Simulation summary

Within rVV10, a neutral Cl vacancy (site 2 of 2) in LaHCl2 in R3m (28-atom cell) is found to have an average outward movement of the atoms coordinating the defect site of -0.025 Å and a largest atomic shift in the host crystal of 0.096 Å. Within SevenNet-0 (machine-learned potential), nickel tantalate (NiTa2O6) in P42/mnm is found to have a V/N of 11.7 Å³/atom. When NiTa2O6 (P42/mnm) is measured, the volume is 11.33 Å³/atom (diffraction). Within EV93, a (010)-oriented surface of hafnium cobalt silicide (Hf2CoSi2) in C2/m (film thickness 5.8 Å) is found to have a DOS within ~0.2 eV of EF of 0.958 states/eV per atom. Within PET-OMat-S+D3(BJ) (machine-learned potential), HTe2V in R3m is found to have a lowest zone-center optical phonon frequency (negative if imaginary) of 100.1 1/cm. Neutral V_S (next to 1 Ta and 2 W) in a sheet of tantalum tungsten tin sulfide (TaW2SnS8) (36 atoms per supercell, pure elements as reference) was studied in hybrid DFT (HSE06) (remark: doubtful: it includes the strain energy of another functional's geometry), where its defect formation enthalpy ΔHf equals 3.16 eV. A sheet of MoReS3Te in Pmn21 (4 layers) was studied in vdW-DF-cx (remark: doubtful), where its vacuum work function equals 4.41 eV. A (10-10)-oriented surface of intermetallic ThIrAl in P-62m (film thickness 6.2 Å) was studied in hybrid DFT (HSE06), where its calculated energy gap equals 0.00 eV. Within DFT (LDA), Ga_Cd in AsCdHK2 in P21/m (on 1 of 8 sublattice sites) (remark: doubtful) is found to have a total spin moment ms of the cell of 0.000 Bohr magnetons and a maximum site-projected spin moment of 0.000 Bohr magnetons. AlC3Ga2Mn3Sc6 in C2/m was studied in PET-OMat-S (machine-learned potential), where its formation energy equals -0.52 eV atom⁻¹. Neutral V_Ir (next to 12 Ir) in intermetallic Ir7In in Fm-3m (32 atoms per supercell) was studied in vdW-DF-cx, where its DOS within ~0.4 eV of EF equals 0.819 states/eV per atom. Si substituting for Ti in cubic TiS2 in Fd-3m (1 in 16) was studied in hybrid DFT (HSE06), where its calculated max. energy gap near EF equals 0.343 eV and its calculated HOMO-LUMO gap equals 0.343 eV. Experimentally, undoped TiS2 (C6 (CdI2 type), P-3m1) has an optical gap of 0.7 eV (298 K, near-stoichiometric, slightly Ti-rich). Within MACE-MPA-0 (machine-learned potential), yttrium tantalum niobium selenide (Y2TaNbSe8) in C2 is found to have a V/N of 25.3 Å³/atom.